tungsten dinitride (WN2) (space group Fd-3m) (+1.2% (001) biaxial strain) was studied in MS1, where its V/N equals 26.0 Å3/atom. In the lab, unstrained WN2 (R-3m) shows a volume of 13.18 Å³/atom (diffraction).
GaNiW (space group P-62m) was studied in PBEsol, where its V/N equals 13.2 Å3/atom.
Within r²SCAN+rVV10, Mo3Se2Te6Ti (space group P3m1) (+2% uniaxial deformation along [1-100]) is found to have a V/N of 25.1 Å3/atom.
Within PBEsol, Ta2AlW6Ti3 (space group Imm2) is found to have a V/N of 16.0 Å3/atom.
half-Heusler IrSbTi (space group F-43m) (+2.4% uniaxial deformation along [110]) was studied in AM05, where its V/N equals 19.1 Å3/atom.
ScAgSSe (space group R3m) was studied in LAK, where its V/N equals 23.5 Å3/atom.
Within HSEsol, Co5Li (space group P4/mmm) is found to have a V/N of 11.3 Å3/atom.
Within HSE06+D3(BJ), Nb3S8W (space group R3m) is found to have a V/N of 17.6 Å3/atom.
Within PBEsol, BeCu2GeSSe3 (space group Cm) is found to have a V/N of 19.1 Å3/atom.
Ta2W4Nb (space group R-3m) was studied in HSE06, where its V/N equals 16.6 Å3/atom.
Within PET-OMat-S+D3(BJ) (machine-learned potential), YGaTe3 (space group Cmc21) is found to have a V/N of 33.0 Å3/atom.
zinc diarsenide (ZnAs2) (space group Pna21) was studied in PBEsol, where its V/N equals 23.0 Å3/atom. As measured, ZnAs2 (P21/c) has a volume of 23.29 Å³/atom (diffraction).
Within HSE06, Y4Ti4Si3Ge (space group I4mm) is found to have a V/N of 20.5 Å3/atom.
KS2Tl (space group I4/mcm) was studied in MS-B86bl, where its V/N equals 28.7 Å3/atom.
SrMgPdSnGe (space group C2221) was studied in PET-OMat-S (machine-learned potential), where its V/N equals 23.5 Å3/atom.
BaLaNO (space group R3m) was studied in TM, where its V/N equals 19.7 Å3/atom.